Computed values

Compound, Space group, experiment, Method, Remark, Average volume per atom [Å^3/atom]
intermetallic RuCuAg, I4mm, -, DFT-PBEsol, -, 13.8
intermetallic LiPt₆Cd, P4/mmm, -, DFT-r2SCAN, -, 15.2
Rh (rhodium metal), -, volume 13.75 Å³/atom (diffraction), DFT-PBE, -, 14.0
rutile-type zirconium dioxide, -, ZrO2 (P21/c): volume 11.70 Å³/atom (diffraction), rigid-ion Morse (force field), -, 12.8
T′-lanthanum cuprate, I4/mmm, La2CuO4 (Cmce): volume 13.58 Å³/atom (diffraction), PET-OMat-S (machine-learned potential), -, 14.6
Sc2PtZn, Fm-3m, -, DFT-PBEsol, -, 17.5
WTeO₆, R3̄, -, DFT-PBEsol, -, 12.3
Mg2SiGeO6, R3, -, SevenNet-0 (machine-learned potential), -, 9.6
gold indium antimonide (Au₃In₂Sb), C2/m, -, MACE-MPA-0 (machine-learned potential), -, 22.4
TaNbN2, P-6, -, DFT-PBEsol, -, 11.2
Sr₃CaAs₂H₂, Fmmm, -, DFT-PBE, -, 26.0
α-iron(III) oxide, -, volume 10.06 Å³/atom (diffraction), DFT-PBEsol, doubtful, 8.4
lithium gallium germanide (LiGaGe), F4̄3m, LiGaGe (P63mc): volume 17.07 Å³/atom (diffraction), vdW-DF-C09, -, 18.1
Bi₄P₄TeS₅, P2/m, -, DFT-PBEsol, -, 23.9
GaAlO3, R32, -, MACE-MPA-0 (machine-learned potential), -, 9.3
α-sodium disulfide, -, NaS (R-3m): volume 26.23 Å³/atom (diffraction), PET-OMAD-S (machine-learned potential), -, 22.2
Cu₄OSe, P4̄3m, -, DFT-PBEsol, -, 16.9
scandium indium aluminum nitride (ScInAlN₃), P3m1, -, PET-OMAD-S (machine-learned potential), -, 10.7
Y2GaSc9N12, C2/m, -, DFT-PBE, -, 12.0
NaO, P-62m, volume 12.48 Å³/atom (diffraction), DFT-r2SCAN, -, 12.1
hexagonal lutetia, -, Lu2O3 (I213): volume 13.94 Å³/atom (diffraction), DFT-PBEsol, -, 12.5
ordered In₀.₅Al₀.₅Sb, R3m, -, PET-MAD-S 1.6+D3(BJ) (machine-learned potential), -, 31.6
HfGeTiSiO8, I-4m2, -, SevenNet-l3i5 (machine-learned potential), -, 11.1
calcium zinc arsenide (CaZn₂As₂), P3̄m1, volume 21.03 Å³/atom (diffraction), PET-MAD-S 1.6 (machine-learned potential), -, 20.8